Computed values

Formula, Symmetry, Case, Method, Remark, Result, expt.
rhombohedral barium bismuth oxide, "R-3, no. 148", -, GGA-PBEsol, doubtful: the gap is so narrow that the bands may be crossed or inverted, calculated band-gap energy 0.11 eV, -
Rb2CaClI3, "Immm, no. 71", -, r²SCAN, -, E_f -2.06 eV per atom, -
CaZnGa2Si, "Imm2, no. 44", -, PET-OMat-S (machine-learned potential), -, E_f -0.30 eV per atom, -
Au2CdSnTe4, I-42m, -, r²SCAN, -, ρ_calc 7.082 g/cm³; mean distance to the closest neighbouring atom 2.759 Å; cell parameter a 6.453 Å; lattice constant c 12.78 Å; average distance from the Au site to its 4 nearest neighbors 2.732 Å, -
Rb4H2O2BrCl, "Pm, no. 6", -, optPBE-vdW, -, "energy of mixing ΔE_mix (reference states: Rb2HOBr and Rb2HOCl, both in space group P21/m) 2.18 meV per atom", -
Pb3SnS2Se2, "R-3m, no. 166", -, MACE-MPA-0 (machine-learned potential), without LO-TO splitting, highest-frequency Γ mode without LO–TO splitting 226 1/cm, -
tantalum(IV) selenide, "R-3m, no. 166", -2.25% axial strain in the [11-20] direction, LDA, -, volume 20.9 Å^3/atom, unstrained TaSe2 (P63/mmc): volume = 21.67 Å³/atom (diffraction)
Zn2PbGeP4, "I-4, no. 82", -, GLLB-SC, doubtful, effective mass of electrons 0.35 m_0, -